DFT results

With r²SCAN, we obtain for monoclinic ordered Sn0.25Ge0.75S2 [C2] a theoretical density of 3.231 g/cm^3, a ⟨d_NN⟩ of 2.239 Å, an a of 8.144 Å, a b-axis length of 9.170 Å, a c-axis length of 8.163 Å and a conventional unit cell angle β of 90.02 deg. With r²SCAN, we obtain for monoclinic ordered Al1.5Ga0.5S2Te [Cm] a theoretical density of 3.429 g/cm^3, a ⟨d_NN⟩ of 2.325 Å, an a of 13.22 Å, a b-axis length of 3.843 Å, a c-axis length of 11.35 Å and a conventional unit cell angle β of 116.3 deg. With r²SCAN, we obtain for zinc-blende BP [F-43m] (+1% uniaxial strain along [110]) a theoretical density of 2.958 g/cm^3, a ⟨d_NN⟩ of 1.963 Å, a smallest first-neighbour distance of phosphorus of 1.963 Å, a maximum first-shell bond length around phosphorus of 1.972 Å and a strain averaged over the two transverse directions of -0.105 %. Experimentally, unstrained BP (cubic, F-43m) has a density of 2.97 g/cm³ (theoretical density). With r²SCAN, we obtain for Ti2CSb [P63/mmc] a theoretical density of 6.384 g/cm^3, a ⟨d_NN⟩ of 2.343 Å, an a of 3.241 Å, a c-axis length of 13.12 Å and a mean distance between the titanium site and the 3 closest atoms of 2.162 Å. With r²SCAN, we obtain for monoclinic ordered Sr0.5Ca0.5Cd2Se3 [C2] a theoretical density of 5.859 g/cm^3, a ⟨d_NN⟩ of 2.816 Å, an a of 7.085 Å, a b-axis length of 12.45 Å, a c-axis length of 7.127 Å and a conventional unit cell angle β of 108.6 deg. With r²SCAN, we obtain for tetragonal ordered MgS0.5Se0.5 [P-4m2] a theoretical density of 2.671 g/cm^3, a ⟨d_NN⟩ of 2.543 Å, an a of 3.782 Å, a c-axis length of 6.939 Å and a mean distance between the magnesium site and the 4 closest atoms of 2.567 Å. Calculations on orthorhombic GaLaZn [Imm2] with r²SCAN yield a theoretical density of 6.740 g/cm^3, a ⟨d_NN⟩ of 2.787 Å, an a of 4.626 Å, a b-axis length of 7.686 Å, a c-axis length of 7.595 Å and a mean Ga–neighbor distance (3 nearest neighbors) of 2.652 Å. With r²SCAN, we obtain for trigonal GaHf3Zn2 [P-3m1] a theoretical density of 11.44 g/cm^3, a ⟨d_NN⟩ of 2.809 Å, an a of 4.655 Å, a c-axis length of 5.693 Å and an avg. 1NN shell distance (Hf site) of 2.994 Å. Calculations on tetragonal LiPPb [P4/nmm] with GGA-PBEsol yield a theoretical density of 6.806 g/cm^3, a ⟨d_NN⟩ of 2.678 Å, an a of 4.315 Å, a c-axis length of 6.424 Å and a mean distance between the phosphorus site and the 9 closest atoms of 2.862 Å. With r²SCAN, we obtain for tetragonal Ag3Hg4 [I4/mmm] a theoretical density of 13.00 g/cm^3, a ⟨d_NN⟩ of 2.979 Å, an a of 3.078 Å, a c-axis length of 30.36 Å and a mean distance between the mercury site and the 12 closest atoms of 3.128 Å. With r²SCAN, we obtain for triclinic Br2I4InRb2Sc [P-1] a theoretical density of 3.931 g/cm^3, a ⟨d_NN⟩ of 2.982 Å, an a of 7.778 Å, a b-axis length of 8.208 Å, a c-axis length of 8.506 Å and a mean shortest distance from I to any other atom of 2.926 Å. With r²SCAN, we obtain for WTi4 [C2/m] a theoretical density of 7.439 g/cm^3, a ⟨d_NN⟩ of 2.653 Å, an a of 13.31 Å, a b-axis length of 4.516 Å, a c-axis length of 2.842 Å and a conventional unit cell angle β of 101.2 deg. With r²SCAN, we obtain for tetragonal Ag5Pt [P4/mmm] a theoretical density of 12.07 g/cm^3, a ⟨d_NN⟩ of 2.852 Å, an a of 2.863 Å, a c-axis length of 12.32 Å and a mean distance between the platinum site and the 12 closest atoms of 2.849 Å. With r²SCAN, we obtain for orthorhombic Cu2O3Si [Imm2] a theoretical density of 5.233 g/cm^3, a ⟨d_NN⟩ of 1.767 Å, an a of 2.830 Å, a b-axis length of 8.754 Å, a c-axis length of 5.205 Å and a mean distance between the oxygen site and the 4 closest atoms of 1.967 Å. With r²SCAN, we obtain for Hf2VIrO8 [Cmm2] a theoretical density of 8.864 g/cm^3, a ⟨d_NN⟩ of 1.939 Å, an a of 6.642 Å, a b-axis length of 6.688 Å, a c-axis length of 6.142 Å and a mean distance between the vanadium site and the 6 closest atoms of 1.906 Å. With HSE06+D3, we obtain for rhombohedral GaH12NSn3 [R3m] a theoretical density of 2.886 g/cm^3, a ⟨d_NN⟩ of 1.693 Å, an a of 11.28 Å, a c-axis length of 7.084 Å and a mean distance between the tin site and the 3 closest atoms of 1.699 Å. Calculations on Ba4AlGaTe8 [Pm] with r²SCAN yield a theoretical density of 5.281 g/cm^3, a ⟨d_NN⟩ of 2.877 Å, an a of 8.161 Å, a b-axis length of 6.798 Å, a c-axis length of 9.907 Å and a conventional unit cell angle β of 107.5 deg. Calculations on OsGaIn [I4mm] with r²SCAN yield a theoretical density of 12.65 g/cm^3, a ⟨d_NN⟩ of 2.679 Å, an a of 3.286 Å, a c-axis length of 9.114 Å and a mean distance between the indium site and the 10 closest atoms of 2.874 Å. With r²SCAN, we obtain for orthorhombic BaYZn4 [Immm] a theoretical density of 5.681 g/cm^3, a ⟨d_NN⟩ of 2.759 Å, an a of 4.073 Å, a b-axis length of 8.199 Å, a c-axis length of 8.540 Å and a mean distance between the barium site and the 12 closest atoms of 3.412 Å. With r²SCAN, we obtain for orthorhombic Al3Nb2TaTi3W3 [Imm2] a theoretical density of 9.647 g/cm^3, a ⟨d_NN⟩ of 2.769 Å, an a of 4.525 Å, a b-axis length of 13.57 Å, a c-axis length of 6.404 Å and a mean Nb–neighbor distance (8 nearest neighbors) of 2.772 Å. With r²SCAN, we obtain for monoclinic BaBr2MgO2Pb [Cm] a theoretical density of 5.684 g/cm^3, a ⟨d_NN⟩ of 2.345 Å, a b-axis length of 3.998 Å, a c-axis length of 7.848 Å and a conventional unit cell angle β of 121.3 deg. Calculations on tetragonal BaGe2Mg2 [I4/mmm] with r²SCAN yield a theoretical density of 4.446 g/cm^3, a ⟨d_NN⟩ of 2.881 Å, an a of 4.665 Å, a c-axis length of 11.37 Å and a mean distance between the germanium site and the 5 closest atoms of 2.756 Å. When it is measured, a = 4.67, c = 11.33 Å (diffraction). Calculations on orthorhombic dinickel silicide (Ni2Si) [Pmmn] with r²SCAN yield a theoretical density of 7.478 g/cm^3, a ⟨d_NN⟩ of 2.267 Å, an a of 2.693 Å, a b-axis length of 3.756 Å, a c-axis length of 6.388 Å and a mean distance between the silicon site and the 11 closest atoms of 2.440 Å. Experimentally, Ni2Si (Pnma) has a density of 7.4 g/cm³ (300 K). With r²SCAN, we obtain for CaAgIn2 [R3m] a theoretical density of 5.940 g/cm^3, a ⟨d_NN⟩ of 2.911 Å, an a of 4.721 Å, a c-axis length of 16.41 Å and a mean distance between the calcium site and the 11 closest atoms of 3.398 Å.